Computed values

crystal, symmetry, case, method, remark, result, observed
Sn3Ge7Si2, C2, "neutral Ge-on-Si antisite, 36-atom cell, from the pure elements", SevenNet-0 (machine-learned potential), -, E_f -0.04 eV, -
C₄Ta₂WZr, R3m, "(112̄0) surface plane, 4.7 Å slab", MACE-MPA-0 (machine-learned potential), -, surface energy σ 2.76 J/m2, -
GeN₂OSi, Pc, "sulfur atom occupying a nitrogen lattice site (site 1 of 4), 1/16 substitution", PET-OMat-S (machine-learned potential), -, ΔE_sub 2.43 eV, -
ordered W₀.₁Mo₀.₉, P4/mmm, -, DFT (r2SCAN), -, enthalpy of formation 0.00 eV atom⁻¹, -
Ca2PtZn3Ga4, P-4m2, "Zr substituting for Ca, 1 in 8", PET-OMat-S (machine-learned potential), -, ΔE_sub 0.80 eV, -
In6N2P3Sb, Pm, "neutral In-on-P antisite (site 1 of 3), 24-atom cell", DFT (PBEsol), -, DOS within ~0.4 eV of EF 0.259 states/eV per atom, -
CsF₆HgNa, P312, -, r²SCAN-L, -, DOS within ~0.2 eV of EF 1.210 states/eV per atom, -
AgSr₅Zn₄, P4/mmm, "(101) surface plane, 14.9 Å slab", HISS, -, theoretical bandgap energy 0.00 eV, -
O₉Si₂SnZn₃, C2, -, PBEsol+D3, -, CBM effective mass 0.44 m₀, -
IrMo₄RuTaW, Pmm2, -, optB88-vdW, doubtful: it includes the strain energy of another functional's geometry, enthalpy of formation -0.07 eV atom⁻¹, -
AlFeGaTa₆, P6̄, -, SevenNet-l3i5 (machine-learned potential), -, enthalpy of formation -0.20 eV atom⁻¹, -
Ag₃ScZn₂, P6₃/mmc, "(101̄0) surface plane, 3.9 Å slab", hybrid DFT (HSE06), -, vacuum work function 3.87 eV, -
Bi₄GeTe₇, P3̄m1, "niobium atom occupying a bismuth lattice site (site 2 of 2), 1/12 substitution", rVV10, -, theoretical largest spacing between adjacent energy levels near the Fermi level 0.227 eV; theoretical energy gap between occupied and unoccupied states 0.000 eV, "undoped Bi4GeTe7 (layered, alternating Bi2Te3 quintuple and GeBi2Te4 septuple layers, PbBi4Te7 type, P-3m1): band gap = 0.17 eV (single crystal, 23 K, ARPES)"
Ca2Sb2O2Se3, C2/m, -, DFT (r2SCAN), -, mean interatomic distance between calcium and its 3 nearest neighbouring atoms 2.354 Å, -
CGaTi₂, R3̄m, "(112̄0) surface plane, 7.6 Å slab", DFT (r2SCAN), -, vacuum work function 3.24 eV, -
O₆Ti₂V, P4₂/mnm, -, DFT (LDA), -, largest single-site spin moment (m_max) 0.898 Bohr magnetons, -
BaO₃Ti, Amm2, "arsenic atom occupying a titanium lattice site, 1/6 substitution", DFT (r2SCAN), -, largest single-site spin moment (m_max) 0.177 Bohr magnetons, -
Al₅Cu₂Ni₂Ru, -, "(110)-cut slab, slab thickness of about 8 Å, indexed in the ordered cell, Al atoms nearest the surface replaced with Pt", hybrid DFT (HSE06), -, vacuum work function 4.92 eV, -
MoO₆Sc₂, P4₂/mnm, "(001) surface plane, 13.9 Å slab", MACE-MPA-0 (machine-learned potential), -, surface energy σ 1.18 J/m2, -
CaRhP, I41md, "(100) surface, 8.2 Å film", DFT (r2SCAN), -, average nearest-neighbor distance ⟨dNN⟩ 2.468 Å; height difference between the highest and lowest nuclei in the film 6.629 Å; shortest interatomic contact 2.205 Å, -
AlInN₄Sc₂, Cmmm, "neutral nitrogen vacancy (next to 2 Al, 2 In and 2 Sc), 48-atom supercell, referenced to the pure elements", rev-vdW-DF2, doubtful: it includes the strain energy of another functional's geometry, E_f 2.41 eV, -
Ga₂In₂PSb₃, R3̄m, "neutral indium self-interstitial, 32-atom simulation cell", vdW-DF2, -, DOS within ~0.4 eV of EF 0.438 states/eV per atom, -
GeIn₂N₄Zn, I4̄2m, "(100) surface plane, 11.9 Å slab", HISS, -, electron affinity χ 5.95 eV, -
H₃NO₆Sr₂, P6̄2m, "barium atom occupying a strontium lattice site, 1/4 substitution", DFT (r2SCAN), -, "lattice parameter along the a axis 6.690 Å; lattice parameter c 3.620 Å; ⟨dNN⟩ (dopant site, 15-fold coordination) 2.888 Å; change in average atomic volume 4.709 %", -